Formula  Space group  Case  Functional  Remark  Result  observed
Hf1 Nb2 O9 Sr3  P4/mmm  neutral V_Nb, 30-atom cell  r²SCAN  -  density of states within about 0.4 eV of the Fermi level 0.424 states/eV per atom  -
Ac1 I1 O2 Sr1  I4mm  -  r²SCAN  -  elastic constant C44 7.08 GPa; Poisson's ratio (Hill average) 0.289; longitudinal speed of sound in a polycrystal 3.107 km/s; transverse speed of sound in a polycrystal 1.694 km/s; elastic Debye temperature 190.3 K  -
Cl4 Li1 Tl1  C2/m  2D sheet, 2 layers  MACE-MPA-0+D3(BJ) (machine-learned potential)  -  cleavage energy 0.18 J/m²  -
ordered Hf₀.₂₅Zr₀.₇₅Se₁.₅Te₀.₅  Cm  Br_Se (site 4 of 6), 1 in 24  r²SCAN+D3(BJ)  -  substitution energy -0.08 eV  -
Zr2TaFe  P4mm  (110) surface, 4.4 Å film  HSE06  -  density of states within about 0.2 eV of the Fermi level 0.553 states/eV per atom; spin polarisation near the Fermi level -9.31 %; largest spin moment on one atom 2.596 μB  -
As1 Br1 Cl1 P1 Sr4  P2/m  -  v2-sregTM  doubtful  hole mass (harmonic mean over directions) 0.811 m_e  -
TaMoS3Te  Pm  Cl substituting for S (site 1 of 6), 1 in 12  r²SCAN+D3(BJ)  -  lattice constant a 5.800 Å; lattice constant b 3.303 Å; lattice constant c 12.97 Å; mean distance from the doped site to its 3 nearest neighbours 2.504 Å; change in volume per atom -0.290 %  -
B2 C2 Lu1  P4/mbm  -  PET-OMat-S (machine-learned potential)  -  volume 9.7 Å³ per atom  volume = 9.76 Å³/atom (diffraction)